| Crystal | Space group | System | Theory | Remark | Result | experimental value |
|---|---|---|---|---|---|---|
| CdMnTe2 | R3m | - | DFT-PBEsol | not the ground state | maximum local spin moment 4.263 Bohr magnetons; E − E(Pmn21) -0.18 meV/atom | - |
| Pb5Se2Te3 | C2/m | -1% biaxial strain in the (001) plane | DFT-PBEsol | - | first-shell Te bond distance (max.) 3.244 Å; out-of-plane strain normal to (001) 0.628 % | - |
| zirconium monocarbide | P6_3mc | - | HSE06@PBE | - | calculated electronic band gap 1.23 eV | - |
| Ba2CrSn2O8 | P4bm | - | PBE+U | - | net spin moment 0.15 Bohr magnetons per atom | - |
| RuZrN2 | P-6m2 | - | PW91 | - | E_f -0.43 eV per atom | - |
| Cd4HgTe5 | Imm2 | +1% [100] uniaxial strain | DFT (r2SCAN) | - | harmonic average of the effective mass of holes over crystal directions 0.164 m_e; E_strain 0.372 meV/atom; axial stress under uniaxial loading (tensile positive) 0.390 GPa | - |
| Mo4S3Se2Te3 | Pm | (001) in-plane biaxial strain of +2% | PBE+D3(BJ) | doubtful | electron effective mass 0.61 m_e | - |
| MgZn3O4 | Cm | - | DFT (LDA) | doubtful: it includes the strain energy of another functional's geometry | E_f -2.00 eV per atom | - |
| ScPb2TaO6 | Pmm2 | -2% [001] uniaxial strain | HSEsol | - | calculated lowest direct band-gap energy E_dir 3.755 eV | - |
| L12 Ni3Pt | Pm-3m | - | DFT (r2SCAN) | - | incompressibility 227 GPa | - |
| Ga2B2N3As | Pmm2 | - | PBE+D3(BJ) | - | lattice parameter a 2.684 Å; unit cell dimension b 2.917 Å; length of lattice vector c 11.78 Å; ρ 5.008 g cm⁻³; average nearest-neighbor distance ⟨dNN⟩ 1.764 Å | - |
| CuAl2-type chromium diantimonide | - | ↑↓↑↓ spin stacking of (100) planes | WC | - | N(E) within ~0.4 eV of EF 0.839 states/eV per atom; maximum local spin moment 1.803 Bohr magnetons | CrSb2 (marcasite, Pnnm): ordered moment = 1.94 μB (for Cr, neutron diffraction) |
| CdZn3Se4 | P-43m | - | DFT-PBEsol | - | lattice parameter a 5.750 Å; ρ 5.454 g cm⁻³; average nearest-neighbor distance ⟨dNN⟩ 2.473 Å; minimum first-shell distance around Cd 2.604 Å; first-shell Cd bond distance (max.) 2.604 Å | - |
| WRhCd2 | Fm-3m | - | DFT-PBEsol | - | volume per atom 16.5 Å³/atom | - |
| FeAsS | P21/c | -4.5% biaxial strain in the (100) plane, other dimensions held | DFT (r2SCAN) | doubtful | harmonic average of the effective mass of holes over crystal directions 1.152 m_e | - |
| BaCaTi2O6 | P4/mmm | - | SevenNet-l3i5 (machine-learned potential) | - | volume per atom 12.4 Å³/atom | - |
| V2MoRu | Fm-3m | under 3 GPa | SCAN | - | N(E) within ~0.2 eV of EF 0.392 states/eV per atom | - |
| Hf2GeSn | R3m | - | DFT (LDA) | - | calculated electronic band gap 0.00 eV | - |
| Ta8C5 | R-3m | - | DFT (r2SCAN) | - | N(E) within ~0.4 eV of EF 0.412 states/eV per atom | - |
| rhombohedral iron trifluoride | R-3c | - | DFT-PBEsol | - | maximum local spin moment 4.004 Bohr magnetons | ordered moment = 4.45 μB (rhombohedral, for Fe, neutron diffraction) |
| Co3NiSiGe | P3m1 | - | DFT-PBEsol | - | lattice parameter a 3.910 Å; length of lattice vector c 4.901 Å; ρ 8.602 g cm⁻³; average nearest-neighbor distance ⟨dNN⟩ 2.325 Å | - |
| Hg4SSe2Te | P3m1 | - | SevenNet-0 (machine-learned potential) | - | GH 7.73 GPa; aggregate Young's modulus Y (VRH) 21.78 GPa; C11 48.48 GPa; C12 35.86 GPa; C13 32.00 GPa; C33 60.43 GPa | - |
| V2ZrTiN4 | Pmm2 | - | DFT-PBEsol | - | E_f -1.51 eV per atom | - |
| CaHfO2S | P4/mmm | under 6 GPa | DFT (r2SCAN) | - | calculated electronic band gap 2.64 eV | - |
| chalcopyrite CuGaTe2 | I-42d | -0.8% biaxial strain in the (001) plane | DFT-PBE | without LO-TO splitting | highest Γ-point phonon frequency 197 cm^-1 | - |
| Ru2PtAg | P3m1 | +1.5% biaxial strain in the (0001) plane | DFT-PBEsol | - | volume per atom 14.8 Å³/atom | - |
| lithium gallium sulfide | P2_1 | - | PET-OMAD-S+D3(BJ) (machine-learned potential) | - | E_f -1.09 eV per atom | - |
| BiGaSeTe2 | - | freestanding sheet, using the BiSbSeTe2 cell parameters | PBE0@PBE | - | calculated lowest direct band-gap energy E_dir 2.426 eV | - |
| Be2SnSe6O | - | freestanding sheet | PBE+D3 | - | calculated lowest direct band-gap energy E_dir 1.422 eV | - |
| boron nitride | P-6m2 | under 8 GPa | GW (G₀W₀@PBE) | - | calculated lowest direct band-gap energy E_dir 5.869 eV | BN (hexagonal (h-BN), P63/mmc): smallest direct gap = 6.4 eV (film, 300 K, photocurrent spectroscopy) |
| B2NP | Cm | -1.5% biaxial strain in the (001) plane | DFT-PBEsol | - | lattice parameter a 10.56 Å; unit cell dimension b 2.831 Å; length of lattice vector c 6.996 Å; ρ 3.299 g cm⁻³; average nearest-neighbor distance ⟨dNN⟩ 1.676 Å; minimum first-shell distance around B 1.539 Å | - |
| Mg4ZrSnO8 | P2/m | ε_biax = +4.5% in the (001) plane, all other strains zero | HSE06@PBE | - | calculated electronic band gap 4.51 eV | - |